With HSE, we obtain for BiB$_{2}$O$_{3}$F$_{3}$ in Cm a volume per atom of 10.9 Å³/atom.

With r²SCAN, we obtain for the lithium nickel vanadium fluoride LiNiVF$_{6}$ in P4$_{2}$nm a volume per atom of 10.8 Å³/atom.

With GGA-PBE, we obtain for Cs4S in Pm-3m a volume per atom of 72.0 Å³/atom.

Calculations on Ni2SbTe2 in P63/mmc with r²SCAN yield a volume per atom of 21.7 Å³/atom. Experimentally, it has a volume of 20.63 Å³/atom (diffraction).

Calculations on Na5Cr2Nb3O10 in R3m with r²SCAN yield a volume per atom of 10.7 Å³/atom.

With GGA-PBE, we obtain for KCaPS$_{4}$ in P2$_{1}$ a volume per atom of 26.2 Å³/atom.

Calculations on CdS$_{2}$O$_{7}$ (cadmium disulfate) in P2$_{1}$/c with r2SCANh yield a volume per atom of 15.2 Å³/atom.

Calculations on YCo2Ni3Si3 in Cmcm with r²SCAN yield a volume per atom of 13.4 Å³/atom.

Calculations on CaEu$_{4}$Br$_{4}$F$_{6}$ in I4mm with r²SCAN yield a volume per atom of 20.1 Å³/atom.

Calculations on the V-Ga-Al compound V$_{11}$Ga$_{2}$Al$_{3}$ in Cmm2 with GGA-PBE yield a volume per atom of 13.9 Å³/atom.

With r²SCAN, we obtain for the Li-Nd-Cd compound Li$_{2}$NdCd in Fm$\bar{3}$m a volume per atom of 21.9 Å³/atom.

With HSE06+D3, we obtain for I6BrCl in P1 a volume per atom of 38.5 Å³/atom.

Calculations on DyRh3B in #221 with r²SCAN yield a volume per atom of 14.5 Å³/atom. Experimentally, it has a volume of 14.48 Å³/atom (diffraction).

Calculations on the lead cadmium molybdenum oxide PbCdMo$_{2}$O$_{8}$ in I$\bar{4}$ with r2SCANh yield a volume per atom of 13.6 Å³/atom.

Calculations on Fe$_{2}$OBr$_{2}$F in P$\bar{1}$ with r2SCAN+rVV10 yield a volume per atom of 21.0 Å³/atom.

With r2SCAN+rVV10, we obtain for the thallium silver iron bromide Tl$_{2}$AgFeBr$_{6}$ in I4/m a volume per atom of 28.6 Å³/atom.

Calculations on the copper manganese telluride Cu$_{2}$Mn$_{3}$Te$_{4}$ in I$\bar{4}$2m with r2SCAN+rVV10 yield a volume per atom of 25.5 Å³/atom.

With GGA-PBE, we obtain for the cerium iridium silicide CeIrSi$_{2}$ in Cmcm a volume per atom of 18.6 Å³/atom.

Calculations on the rubidium copper fluoride RbCuF$_{4}$ in I4/mcm (spin-restricted) with r2SCAN+U yield a volume per atom of 17.1 Å³/atom.

With r²SCAN, we obtain for the cesium iridium selenide CsIrSe$_{2}$ in P$\bar{3}$m1 a volume per atom of 25.9 Å³/atom.

With HSEsol, we obtain for K3W2Cl9 in P63/m a volume per atom of 25.7 Å³/atom. Experiment gives it a volume of 25.86 Å³/atom (diffraction).

With r²SCAN, we obtain for the manganese palladium rhodium telluride Mn$_{2}$PdRhTe$_{2}$ in P$\bar{4}$m2 a volume per atom of 20.1 Å³/atom.

With r2SCAN+U, we obtain for the silver nickel cobalt oxide AgNiCo$_{3}$O$_{8}$ in C2/m a volume per atom of 11.6 Å³/atom.

With r2SCAN+U, we obtain for the cesium manganese vanadium oxide Cs$_{4}$Mn$_{3}$V$_{4}$O$_{15}$ in R3 a volume per atom of 19.7 Å³/atom.